Computed values

Task: estimate the GGA-PBE result for dolomite-type CaB₂SnO₆.
Answer: calculated band gap 3.7 eV

Task: estimate the B3LYP result for Hg2Cd2SeSTe2 (Pmm2) (+1% biaxial strain in the (001) plane).
Answer: calculated band gap 1.0 eV

Task: estimate the GGA-PBEsol result for ScCuZn (Cmcm).
Answer: calculated band gap 0.0 eV

Q: What does HSE06 hybrid DFT give for Sn4Te3Se (R3m) (on the lattice of Ge4Te3Se) (remark: doubtful: the step to a band edge, which was taken from another method's bands, may not hold here)?
A: The calculated band gap is 0.0 eV.

Task: estimate the HSE06 hybrid DFT result for cubic AuAlCr₄S₈ (gold aluminum chromium sulfide) (F4̄3m, cubic) (spin-unpolarized).
Answer: calculated band gap 2.0 eV

Q: What does GGA-PBEsol give for AlTaCSi (R3m)?
A: The calculated band gap is 0.0 eV.

Q: What does HSEsol give for tetragonal YNbO₄ (yttrium niobium oxide) (P4̄m2, tetragonal) (16 GPa)?
A: The calculated band gap is 3.0 eV.
Experiment gives YNbO4 (monoclinic fergusonite, C2/c) at ambient pressure a band gap of 4.55 eV (powder, UV-vis diffuse reflectance).

Task: estimate the HSE06 hybrid DFT result for hexagonal La₂ZrN₂S₂ (P6̄m2, hexagonal).
Answer: calculated band gap 1.1 eV